Calculated properties

crystal, symmetry, experiment, method, formation energy per atom [eV/atom]
Ba2CdO3, "Pnma, #62", -, r2SCAN, -2.29
Mg(BF4)2, C2/m, -, r2SCAN+rVV10, -3.32
Cu2Mg(PO4)2, "P1, #1", -, r2SCAN, -2.06
KNiCl3, P63/mmc, -, r2SCAN+rVV10, -1.60
Ga(SO4)F, "C2/c, #15", -, r2SCAN+rVV10, -1.92
orthorhombic NaTaO3, Pnma, "formation enthalpy = -1378 kJ/mol (orthorhombic perovskite, powder, 298 K, oxide melt solution calorimetry with thermochemical cycle)", PBE, -2.65
ScTaC, "P3m1, #156", -, rev-vdW-DF2, -0.49
Ta2NbWCo2, "Fmm2, #42", -, r2SCAN, -0.08
MgGeP2, "P-4m2, #115", -, HSE06, -0.32
LiOH·3H2O, "P1, #1", -, r2SCAN+D4, -1.18
Rb2MnCl4, "I4/mmm, #139", -, r2SCAN+rVV10, -2.08
YGeTe, P4/nmm, -, r2SCAN+rVV10, -1.04
Pa2O4S, "R-3m, #166", -, r2SCAN, -3.39
CsRbCuP, "Amm2, #38", -, PBE, -0.28
NaMg2B2, "P6_3/mmc, #194", -, r2SCAN, -0.03
wurtzite BP, "P6_3mc, #186", "BP (cubic, F-43m): formation enthalpy = -29 kcal/mol (295 K, from violet phosphorus)", r2SCAN, -0.47
BaAuRuO5, "Imma, #74", -, r2SCAN, -1.44
Ni2Be2B3, "C2/c, #15", -, PBE, -0.09
CsBa2TaNb2O8S2, "P4/mmm, #123", -, PBE, -2.51
SrSc2Pt3, P6/mmm, -, r2SCAN, -1.01
K3Lu(O2)3, "P-62m, #189", -, HSE06, -1.38
Ba3Lu4O9, R3, -, PBE, -3.17
Mn2CoNi2, I4/mmm, -, r2SCAN, -0.15
Y2Mn6O9, C2/m, -, r2SCAN+U, -2.50
K5Au9, R3m, -, r2SCAN, -0.33
CeFeO3, "Pnma, #62", -, r2SCAN, -2.77
LiN, I-4m2, -, r2SCAN, -0.36
Co2(AsO4)Cl, P21/m, -, r2SCAN+U, -1.37
ZnMnNCl, P3m1, -, r2SCAN+rVV10, -0.68
Ag2FeO3, "C2/m, #12", -, r2SCAN+U, -0.81
Fe2ScF9, "P-3m1, #164", -, r2SCAN+U, -3.17
BaU2Te6, "Immm, #71", -, PBE, -0.84